Calculated properties

[DFT-LDA] WSSe (space group P-3m1, No. 164), 2D sheet, 2 layers: calculated direct gap E_g,dir = 1.239 eV; vs measured: WSSe (alloy, P63/mmc): optical gap 1.77 eV (1 layer, micro-photoluminescence peak)
[DFT (PBE)] alpha-ZrSi (space group Pnma), (100) surface, 3.5 Å film: workfunction = 3.1 eV